Within HSEsol, cubic Mg4TiSnO8 (F-43m, #216) is found to have a theoretical lowest direct band-gap energy E_dir of 4.657 eV.
rhombohedral GaBP2 (R3m, #160) was studied in PET-OMat-S (machine-learned potential) (remark: without LO-TO splitting), where its top zone-centre optical mode equals 709 1/cm.
tetragonal CdCuO2 (P4/mmm, #123) was studied in CHGNet 0.3.0 (machine-learned potential), where its G_VRH equals 35.88 GPa, its VRH-averaged elastic modulus E equals 99.00 GPa, its C11 equals 198.2 GPa, its C12 equals 120.0 GPa, its C13 equals 104.4 GPa and its C33 equals 182.1 GPa.
tetragonal Sr3HfSnO7 (I4mm, #107) (biaxial ε∥ = +0.75%, (001) plane) was studied in revPBE, where its directionally averaged hole effective mass (harmonic mean) equals 1.380 m0.
Within SevenNet-0 (machine-learned potential), trigonal NbCr2CN2 (P3m1, #156) is found to have an E_f of -0.3 eV/atom.
Within DFT-PBEsol, orthorhombic YGa7N8 (Cmmm, #65) is found to have a density ρ of 7.096 g/cm³, a mean nearest-neighbour distance of 2.080 angstrom, a unit-cell parameter a of 6.134 angstrom, a cell parameter along the b axis of 8.545 angstrom, a c-axis length of 6.152 angstrom and an average Ga-site bond length (6 nearest neighbors) of 2.144 angstrom.
monoclinic Ga2Al4As3Sb3 (Cm, #8) was studied in DFT-PBEsol, where its shortest Sb–neighbor distance in the first coordination shell equals 2.606 angstrom and its maximum distance from Sb to its first-shell neighbors equals 2.666 angstrom.
In experiments on AlN (P63mc), the volume is 10.43 Å³/atom (diffraction). Within DFT-PBE, AlN (F-43m) is found to have an atomic volume of 11 A^3/atom.
orthorhombic MgPb (Pmma, #51) (biaxial ε∥ = +1.5%, (001) plane) was studied in DFT-PBEsol, where its theoretical band gap Eg equals 0.0 eV.
When CuI (marshite, F-43m) is measured, the formation enthalpy is -67.8 kJ/mol (298 K). Within PET-OMat-S (machine-learned potential), wurtzite CuI (remark: doubtful: it includes the strain energy of another functional's geometry) is found to have an E_f of -0.2 eV/atom.
tetragonal SnCdO2 (P4mm, #99) was studied in PBE+D3, where its atomic volume equals 18 A^3/atom.
In experiments on La2NiO4 (phase not stated), the ordered moment is 1.68 μB (for Ni, neutron diffraction). Within DFT-PBEsol, orthorhombic La2NiO4 (Fmmm, #69) is found to have a largest on-site spin moment of 1.157 μ_B.